We ran optB88-vdW on SrScNi2Ga2 [P-3m1, trigonal] and found that its volume is 19.3 Å³/atom.

When MnNi5Pd2 [I4/mmm, tetragonal] is calculated with PET-OMat-S (machine-learned potential), the volume is 12.2 Å³/atom.

We ran PET-OMat-S (machine-learned potential) on PuPd3C [Pm-3m, cubic] and found that its volume is 16.1 Å³/atom.

We ran optB88-vdW on CaSrV2O6 [I-42m, tetragonal] (under an applied pressure of 4 GPa) and found that its volume is 10.9 Å³/atom.

When BaNiCu2 [R-3m, rhombohedral] is calculated with PBEsol, the volume is 19.9 Å³/atom.

We ran BEEF-vdW on MgSc3O [Cmmm, orthorhombic] and found that its volume is 18.5 Å³/atom.

When K2CuAuCl6 [I4/mmm, tetragonal] ((001)-plane biaxial strain: +1.5%) is calculated with r2SCAN, the volume is 26.3 Å³/atom.

When Ti2CoAl [I4/mmm, tetragonal] is calculated with PBEsol, the volume is 14.0 Å³/atom.

When WGe [P4/nmm, tetragonal] is calculated with PBEsol, the volume is 15.1 Å³/atom.

When Ti3Mo2C2N3 [R3m, rhombohedral] (under an applied pressure of 16 GPa) is calculated with PET-OMat-S (machine-learned potential), the volume is 9.5 Å³/atom.

Measurements on unstrained Fe3Pt (Pm-3m) find a volume of 12.97 Å³/atom (diffraction). We ran r2SCAN on L12 Fe3Pt [Pm-3m, cubic] ((111)-plane biaxial strain: +1%) and found that its volume is 13.0 Å³/atom.

When VCr7 [P4/mmm] is calculated with PBEsol, the volume is 11.3 Å³/atom.

We ran r2SCAN+SOC on lanthanum monosilicate [C2/c, monoclinic] ((001)-plane biaxial strain: +3%) and found that its volume is 16.8 Å³/atom.

When W6CoPtNi4 [Amm2, orthorhombic] ((100)-plane biaxial strain: -4.5%) is calculated with PBEsol, the volume is 12.6 Å³/atom.

When barium metasilicate [P2_12_12_1, orthorhombic] ((001)-plane biaxial strain: +2.4%) is calculated with r2SCAN, the volume is 16.5 Å³/atom.

We ran PET-OMAD-S (machine-learned potential) on SrPdGe3 [I4mm, tetragonal] and found that its volume is 20.2 Å³/atom.

When InScB2N4 [P3m1, trigonal] is calculated with LDA, the volume is 9.8 Å³/atom.

We ran r2SCAN on Cd2Zn5S5Se2 [R3m, rhombohedral] and found that its volume is 22.1 Å³/atom.

We ran HSEsol on Nb2WMo [Fm-3m] and found that its volume is 16.2 Å³/atom.

When C8H26Al2N4 [P-1, triclinic] ((001)-plane biaxial strain: +2%) is calculated with r2SCAN+D3(BJ), the volume is 8.4 Å³/atom.

When CBr4N2S3 [Pna2_1, orthorhombic] (under an applied pressure of 3 GPa) is calculated with rVV10, the volume is 20.8 Å³/atom.

We ran r2SCAN+D3(BJ) on TiSn2TaSe3S5 [Pm, monoclinic] and found that its volume is 23.0 Å³/atom.

We ran HISS on Nb10Pb7 [P-31m] (-1.6% biaxial strain in the (0001) plane) and found that its volume is 20.3 Å³/atom.

When Li2Sn3SiTe6 [C2/m, monoclinic] is calculated with PET-OMAD-S (machine-learned potential), the volume is 26.4 Å³/atom.